N<sub>C</sub> (next to 4 Hf and 2 V) in VHf<sub>2</sub>NbC<sub>4</sub> [Pmmm] (12.5% N) was studied in r²SCAN, where its electronic DOS in a window of about ±0.4 eV centered on the Fermi energy equals 0.291 states/eV per atom.
Within GLLB-SC, a two-dimensional crystal of palladium selenite [P2<sub>1</sub>/m] (1 layer) is found to have a reciprocal of the direction-averaged inverse hole effective mass of 2.202 m₀.
Within PBE0@PBE, Rb<sub>2</sub>Pb<sub>2</sub>Sn<sub>2</sub>O<sub>7</sub> [P-3] is found to have a calculated bandgap energy of 4.62 eV.
Within GGA-PBEsol, a two-dimensional crystal of TiCrBr<sub>5</sub>Cl is found to have a maximum local spin moment of 2.846 μB.
Within rSCAN, Si<sub>i</sub> (q = 0) in GeSi<sub>2</sub> [I-4m2] (30-atom cell, Si-rich) (remark: doubtful: it includes the strain energy of another functional's geometry) is found to have a formation energy of 4.29 eV.
Au<sub>3</sub>CuBi<sub>2</sub>In<sub>2</sub>Sn [P3m1] was studied in LDA, where its electronic DOS in a window of about ±0.4 eV centered on the Fermi energy equals 0.369 states/eV per atom.
Within PBE+D3(BJ), a two-dimensional crystal of Mg<sub>4</sub>H<sub>2</sub>O<sub>5</sub> [P-3m1] (1 layer) is found to have a vertical height h between the lowest and highest atoms of 11.33 angstrom and a cell parameter a of 3.020 angstrom.
LaY<sub>2</sub>NbO<sub>7</sub> [Cmcm] was studied in r²SCAN (remark: doubtful: it includes the strain energy of another functional's geometry), where its E<sub>form</sub> equals -3.66 eV atom⁻¹.
Within PBE+rVV10L, a neutral Mo vacancy in a sheet of MoW2S6 (36-atom cell, from the pure elements) (remark: doubtful: it includes the strain energy of another functional's geometry) is found to have a formation energy of 6.85 eV.
Within PBE+D3, the (0 1 0) surface plane of diaspore (HAlO<sub>2</sub>) [Pnma] (7.1 Å film) is found to have an ionization energy of 6.50 eV.
The (010) surface of In3AuSn [Cm] (5.2 Å film) was studied in WC, where its E<sub>vac</sub> − E<sub>F</sub> equals 4.20 eV.
Te<sub>Cl</sub> (next to 3 Ca and 3 Sr) in BaSrCa<sub>2</sub>N<sub>2</sub>Cl<sub>2</sub> [R3m] (1 in 8) was studied in GGA-PBE, where its cell parameter a equals 3.857 angstrom, its cell parameter along the c axis equals 42.59 angstrom, its average bond length at the dopant site (6 nearest neighbors) equals 3.131 angstrom and its relative change in volume per atom equals 2.367 %.
Si<sub>i</sub> (q = 0) in diamond cubic silicon (54-atom cell) was studied in SCC-DFTB (tight binding), where its net spin magnetization integrated over the cell equals 0.000 μB and its maximum local spin moment equals 0.000 μB.
Within PW91, V<sub>C</sub> (q = 0) (next to 4 W) in WSiC<sub>2</sub> [P3m1] (32-atom cell) is found to have an electronic DOS in a window of about ±0.4 eV centered on the Fermi energy of 0.298 states/eV per atom.
the ordered GaP<sub>0.25</sub>As<sub>0.75</sub>(11-20) surface [R3m] (4.0 Å film) was studied in GGA-PBE, where its ionization energy equals 5.31 eV.
V<sub>N</sub> (q = 0) (site 1 of 2) in beta-silicon nitride (28-atom cell, N-rich) was studied in r²SCAN, where its formation energy equals 6.38 eV.
Within GGA-PBE, a two-dimensional crystal of Sc<sub>2</sub>Ge<sub>2</sub>S<sub>5</sub> [P-3m1] (1 layer) is found to have an ionization energy of 6.00 eV.
Within CHGNet 0.3.0+D3(BJ) (machine-learned potential), the hafnium silicon selenide(1 0 0) surface [P4/nmm] (7.1 Å film) is found to have a γ<sub>surf</sub> of 1.41 J/m2.
Within r²SCAN, the rock-salt cesium fluoride(1 1 0) surface (17.1 Å film) (remark: doubtful) is found to have a calculated bandgap energy of 5.17 eV. When bulk CsF (Fm-3m) is measured, the band gap is 9.9 eV.
Sc<sub>3</sub>AlGa<sub>4</sub>O<sub>12</sub> [R3] was studied in GGA-PBEsol, where its CBM effective mass equals 0.43 m₀.
monoclinic cobalt diantimonide was studied in GGA-PBEsol, where its cell volume per atom equals 19.5 Å³ per atom.
Within MACE-MPA-0 (machine-learned potential), O<sub>i</sub> (q = 0) in ordered Sn<sub>0.1</sub>Ge<sub>0.9</sub> [Cm] (30-atom cell, Sn-rich) is found to have a formation energy of -1.59 eV.
zinc silicon nitride [P3m1] was studied in GGA-PBE, where its bulk modulus B<sub>0</sub> equals 167 GPa.
ordered Rb<sub>2</sub>Se<sub>0.75</sub>S<sub>0.25</sub> [Pm-3m] was studied in GGA-PBE, where its Hill shear modulus equals 6.86 GPa, its VRH-averaged elastic modulus E equals 17.71 GPa, its highest Gamma-point phonon wavenumber of the calculated cell equals 135.0 cm-1, its formation energy referenced to the Fm-3m phases of Rb<sub>2</sub>Se and Rb<sub>2</sub>S equals 1.998 meV atom⁻¹, its Poisson's ratio (Hill) equals 0.292 and its longitudinal acoustic velocity (polycrystalline average) equals 2.770 km s⁻¹.
In<sub>Si</sub> (site 1 of 4) in ordered W<sub>0.75</sub>Mo<sub>0.25</sub>Si<sub>2</sub> [P2/m] (12.5% In) was studied in GGA-PBE, where its electronic DOS in a window of about ±0.4 eV centered on the Fermi energy equals 0.244 states/eV per atom.
Within r²SCAN, ordered IrIn<sub>1.25</sub>Ga<sub>0.75</sub> [P-43m] is found to have a cell parameter a of 6.193 angstrom.
Within GGA-PBE, beta-CoGa is found to have a cell parameter a of 2.882 angstrom, a crystallographic density D<sub>x</sub> of 8.929 g/cm^3, a mean nearest-neighbour distance of 2.496 angstrom and an avg. distance from Ga to its 8 NNs of 2.496 angstrom. Measurements on it find a = 2.882 Å (CsCl type).
the orthorhombic nickel germanide(0 0 1) surface (8.6 Å film) was studied in LDA (remark: doubtful: it includes the strain energy of another functional's geometry), where its γ<sub>surf</sub> equals 1.91 J/m2.
TiAu<sub>3</sub> [I4/mmm] was studied in GGA-PBEsol (remark: doubtful: it includes the strain energy of another functional's geometry), where its E<sub>form</sub> equals -0.31 eV atom⁻¹.
Within r²SCAN, Ge5Si3 [Pmm2] is found to have a cell parameter a of 3.945 angstrom, a unit-cell parameter b of 7.893 angstrom and a cell parameter along the c axis of 5.567 angstrom.
the alpha-quartz germanium dioxide(0001) surface (5.7 Å film) was studied in PBEsol+SOC, where its ionization energy equals 8.15 eV.
The (110) surface of zinc-blende GaBi [F-43m] (11.2 Å film) was studied in LDA, where its calculated bandgap energy equals 0.00 eV.